| Crystal | Space group | Case | Theory | Remark | Result | experiment |
|---|---|---|---|---|---|---|
| Al4 As3 Ga2 N3 | #8 | - | PET-MAD-S 1.6 (machine-learned potential) | - | minimum optical phonon frequency ω_min at the Γ point (imaginary modes negative) 70.87 cm⁻¹ | - |
| Ru3 Sc2 Sn1 | #65 | - | rev-vdW-DF2 | - | cell volume per atom 16 Å³/atom | - |
| Pd1 Ta1 | #51 | - | DFT (r2SCAN) | without LO-TO splitting | highest optical phonon frequency at Γ 197 cm⁻¹ | - |
| N1 Zn2 | #58 | - | hybrid DFT (HSE06) | - | formation enthalpy 0.4 eV/atom | - |
| Li1 Na1 O4 Pd3 | #44 | - | DFT-PBEsol | - | orientationally averaged effective hole mass (harmonic average) 0.642 m_e; shear modulus (VRH average) 29.24 GPa; E_Hill 78.96 GPa; highest zone-center phonon frequency of the computed cell 585.6 cm⁻¹; VRH Poisson's ratio 0.350; isotropic aggregate VP 4.425 km s⁻¹ | - |
| ordered Sr₀.₇₅Ca₀.₂₅RuP | #107 | - | DFT-PBEsol | - | formation enthalpy -0.9 eV/atom | - |
| Y3SiC | Pm-3m | on the lattice of Sc3SiC | BEEF-vdW | - | DOS near EF (about ±0.2 eV) 0.320 states/eV per atom | - |
| Al1 Ta4 W3 | #47 | - | DFT-PBEsol | - | ΘD (elastic) 280.8 K | - |
| SrPbO2 | Pmc21 | - | DFT (r2SCAN) | - | effective mass of electrons 0.36 m_e | - |
| O3 Pb1 W1 | #221 | - | DFT (r2SCAN) | - | minimum optical phonon frequency ω_min at the Γ point (imaginary modes negative) 53.99 cm⁻¹ | - |
| P1 Rh1 Te1 | #198 | - | DFT (r2SCAN) | - | cell volume per atom 19 Å³/atom | - |
| Ag1 Ga1 La1 Ni1 | #160 | - | DFT-PBEsol | - | DOS near EF (about ±0.2 eV) 0.713 states/eV per atom; avg. Fermi velocity vF 3.740 10⁵ m/s; shear modulus (VRH average) 27.23 GPa; E_Hill 73.76 GPa; elastic constant C11 133.4 GPa; elastic constant C12 78.25 GPa | - |
| ordered Cs₀.₇₅Rb₀.₂₅Br₀.₇₅I₀.₂₅ | #38 | - | DFT-PBEsol | - | shear modulus (VRH average) 5.54 GPa; E_Hill 14.41 GPa; highest zone-center phonon frequency of the computed cell 85.71 cm⁻¹; energy relative to the composition-weighted average of Rb₄Br₃I and Cs₄Br₃I in their Cmmm forms 1.640 meV atom⁻¹; VRH Poisson's ratio 0.301; isotropic aggregate VP 2.277 km s⁻¹ | - |
| Hf1 S4 Sn1 | #164 | periodic 1/1 multilayer | LC-ωPBE | - | calculated band gap 6.7 eV | - |
| Ba2 Hg1 O3 | #166 | - | HSE06+BSE | - | Eb^exc of the direct-exciton ground state 0.956 eV; index of refraction at 589 nm (excitons included) 2.061 | - |
| MgCN2 | R-3m | -1% uniaxial strain along [0001] | DFT (r2SCAN) | - | cell volume per atom 11 Å³/atom | - |
| ordered Mo₀.₅W₁.₅Ta | #123 | - | EAM (force field) | - | shear modulus (VRH average) 114.9 GPa; E_Hill 299.8 GPa; elastic constant C11 388.9 GPa; elastic constant C12 188.1 GPa; elastic constant C13 188.2 GPa; elastic constant C33 397.1 GPa | - |
| ZrFe2Ga | Fm-3m | - | MACE-MPA-0 (machine-learned potential) | - | isotropic aggregate VP 5.328 km s⁻¹; transverse sound velocity vt of the polycrystalline aggregate 2.917 km s⁻¹; ΘD (elastic) 399.0 K | - |
| Al1 Ga1 Po1 S4 | #82 | - | DFT-PBEsol | - | calculated band gap 1.5 eV | - |
| ordered V₂Si₀.₅Sn₀.₅C | #187 | - | DFT-PBEsol | without LO-TO splitting | highest optical phonon frequency at Γ 684 cm⁻¹ | - |
| NaH2N | P-421m | - | r2SCAN+D3(BJ) | - | formation enthalpy -0.4 eV/atom | NaH2N (Fddd): formation enthalpy -124 kJ/mol (at 298 K, from a table of selected values) |
| As3 Ga5 In1 N3 | #156 | - | PET-MAD-S 1.6 (machine-learned potential) | - | formation enthalpy -0.1 eV/atom | - |
| L12 TiCo3 | Pm-3m | +1.5% biaxial strain in the (001) plane, other dimensions held | MEAM (force field) | without LO-TO splitting | highest optical phonon frequency at Γ 266 cm⁻¹ | - |
| O8 Sn3 Ti1 | #21 | - | DFT-PBEsol | - | cell volume per atom 13 Å³/atom | - |
| Ga2 S1 Te2 | #44 | - | DFT (LDA) | doubtful: it includes the strain energy of another functional's geometry | formation enthalpy -0.4 eV/atom | - |
| Bi2 Cu2 O2 S1 Se1 | #99 | +2.4% strain along the [001] axis, no transverse cell relaxation | r2SCAN+D3(BJ) | without LO-TO splitting | highest optical phonon frequency at Γ 436 cm⁻¹ | - |
| MoPt2-type CrNi₂ | - | - | HISS | - | calculated band gap 0.0 eV | - |
| diyttrium carbide electride | - | under biaxial strain of -1.6% in the (0001) plane | r2SCAN+D3(BJ)-ATM | - | cell volume per atom 22 Å³/atom | unstrained Y2C (R-3m): volume 22.71 Å³/atom (diffraction) |
| ordered MgHf₀.₅Zr₀.₅N₂ | #10 | - | DFT-PBEsol | - | formation enthalpy -1.5 eV/atom | - |
| Br1 Cl2 K1 | #194 | - | evGW@r2SCAN | - | calculated direct band gap 6.737 eV | - |
| LiAuH2 | R-3m | +3% uniaxial strain along [0001] | PET-MAD-S 1.6 (machine-learned potential) | - | strain-induced change in total energy 2.478 meV atom⁻¹; stress along the uniaxial loading direction (positive for tension) 2.448 GPa | - |
| Be2 C1 N4 Si1 | #24 | - | DFT (r2SCAN) | - | Si–neighbour distance averaged over the 2 closest atoms 1.713 Å | - |